formula; symmetry; case; observed; theory; remark; result
ordered RbCsSe1.5S1.5; Cm, No. 8; -; -; GGA-PBE; without LO-TO splitting; highest optical phonon frequency at Γ 444 cm^-1
GaB3N2P2; Pmm2, No. 25; -; -; rev-vdW-DF2; -; volume per atom 13.9 Å^3/atom
ordered Mg0.75Zn0.25O; P4/mmm, No. 123; [001] axis strained uniaxially by -1.5%; -; rigid-ion Morse (force field); -; "E(ε) − E(0) 1.724 meV per atom; tension-positive uniaxial stress -4.024 GPa"
Ba2CaNb3O9; Cmmm, No. 65; [100] axis strained uniaxially by +1%; -; GGA-PBEsol; -; "a-axis length 5.786 Å; b lattice parameter 17.03 Å; c-axis length 4.036 Å; ρ_calc 6.159 g cm⁻³; nearest-neighbor distance averaged over all atoms 2.178 Å; minimum distance from Ba to its nearest neighbors 2.836 Å"
LaAlO3; Imma; +2.25% shear strain between [100] and [010]; "unstrained LaAlO3 (R-3c): refractive index 2 (at 1240 nm, spectroscopic ellipsometry); unstrained LaAlO3 (phase not stated): electronic permittivity 4"; GGA-PBEsol; -; "lowest ω_opt(Γ) (< 0 if imaginary) 49.69 cm^-1; mean clamped-ion dielectric constant 4.752; orientationally averaged refractive index in the long-wavelength limit 2.180"
InGaSb2; P3m1; -; -; MS2; doubtful: it includes the strain energy of another functional's geometry; E_form -0.09 eV per atom
FeCo2; C2/m, No. 12; biaxial ε∥ = +3%, (001) plane; -; GGA-PBEsol; -; magnetization M 1.92 Bohr magnetons per atom
AuCu5Sn6; C2/m; +3% biaxial strain in the (010) plane, other dimensions held; -; PET-OMat-S (machine-learned potential); -; "E(ε) − E(0) 17.55 meV per atom; ⟨σ∥⟩ (tension positive) 4.320 GPa"
LiMnPO4; I-4, No. 82; -; LiMnPO4 (olivine, Pnma): ordered moment 5.2 μB (for Mn, neutron diffraction); PBE+U; -; largest local magnetic moment (spin contribution) 4.519 Bohr magnetons
InGa5SbAs5; P3m1, No. 156; biaxial ε∥ = -1%, (0001) plane; -; r²SCAN; -; "E(ε) − E(0) 2.457 meV per atom; ⟨σ∥⟩ (tension positive) -1.545 GPa"
Tl4PbTe3; I4/mcm; +2.25% biaxial strain in the (001) plane, other dimensions held; -; r²SCAN; -; "nearest-neighbor distance averaged over all atoms 3.236 Å; minimum distance from Tl to its nearest neighbors 3.205 Å; distance from thallium to the furthest atom in its first coordination sphere 3.787 Å"
alpha-MgCl2; R-3m; -; band gap 9.2 eV; GW (G₀W₀@PBE); -; calculated band gap 8.14 eV
CuO; P42/mmc, No. 131; biaxial ε∥ = +1.2%, (001) plane; unstrained CuO (C2/c): volume 10.13 Å³/atom (diffraction); SevenNet-l3i5 (machine-learned potential); -; volume per atom 11.3 Å^3/atom
Fe2CuPt3Ni2; Pmmm, No. 47; -; -; rVV10; not the ground state; calculated band gap 0.00 eV
ordered GeS0.2Se0.4Te0.4; Cm, No. 8; -; -; GGA-PBEsol; -; average electron effective mass 0.12 m_e
rock salt InN; Fm-3m, No. 225; -; InN (P63mc): band gap 0.7 eV (approximate); DFT-LDA; -; calculated band gap 0.26 eV
L12 Ni3Mn; -; -; -; MACE-MPA-0 (machine-learned potential); -; E_form -0.13 eV per atom
Co2NiCu2; P3m1; +1.5% uniaxial strain along [0001]; -; GGA-PBEsol; -; "a-axis length 2.465 Å; c-axis length 20.60 Å; ρ_calc 9.305 g cm⁻³; nearest-neighbor distance averaged over all atoms 2.448 Å; minimum distance from Ni to its nearest neighbors 2.435 Å; distance from nickel to the furthest atom in its first coordination sphere 2.492 Å"
ordered AlP0.25As0.5Sb0.25; Pmm2, No. 25; biaxial ε∥ = +3%, (001) plane; -; GFN1-xTB (tight binding); -; "E(ε) − E(0) 9.019 meV per atom; ⟨σ∥⟩ (tension positive) 2.043 GPa"
Ti2PdAu; Pmm2; -0.75% uniaxial strain along [001]; -; PET-MAD-S 1.6 (machine-learned potential); -; volume per atom 16.0 Å^3/atom
La3Al5CrO14; C2; -; -; r²SCAN; -; largest local magnetic moment (spin contribution) 2.060 Bohr magnetons
ordered Sn0.75Ge0.25O2; Cmmm, No. 65; -; -; GGA-PBEsol; -; calculated band gap 0.85 eV
Mg2GdAg9; P63/mmc, No. 194; -; -; PBE+U; -; "a-axis length 5.552 Å; c-axis length 18.31 Å"
TiNiGa; P-62m, No. 189; -; volume 14.08 Å³/atom (diffraction); SevenNet-0 (machine-learned potential); -; volume per atom 14.0 Å^3/atom
NbVW2; Cm; -; -; GGA-PBEsol; -; calculated band gap 0.00 eV
calcite-type AlBO3; R-3c, No. 167; -; -; MACE-MPA-0 (machine-learned potential); -; lowest ω_opt(Γ) (< 0 if imaginary) 283.6 cm^-1
ordered PbTi0.5Hf0.5O3; Amm2, No. 38; -; -; optB86b-vdW; doubtful; average electron effective mass 1.08 m_e
HfRuN2; P-6m2, No. 187; lattice parameters set to HfZrN2 values; -; GGA-PBE; doubtful; mean magnitude of the group velocity on the Fermi surface 2.176 10⁵ m/s
TiAgAl2; Fm-3m; -; -; PET-OMat-S (machine-learned potential); without LO-TO splitting; highest optical phonon frequency at Γ 284 cm^-1
Ti3CN2; P-3m1; -; -; GFN1-xTB (tight binding); -; "single-crystal elastic constant C44 107.3 GPa; ν (Hill average) 0.300; speed of sound (longitudinal, polycrystalline) 8.559 km s⁻¹; vt (polycrystal) 4.572 km s⁻¹; θD^el 719.7 K"
Pb4MgSe3Te2; R3m, No. 160; -; -; PET-OMAD-S (machine-learned potential); -; lowest ω_opt(Γ) (< 0 if imaginary) 32.26 cm^-1
α-LiIO3; -; -; band gap 4.37 eV (298 K); HSE06@PBE; -; calculated band gap 4.96 eV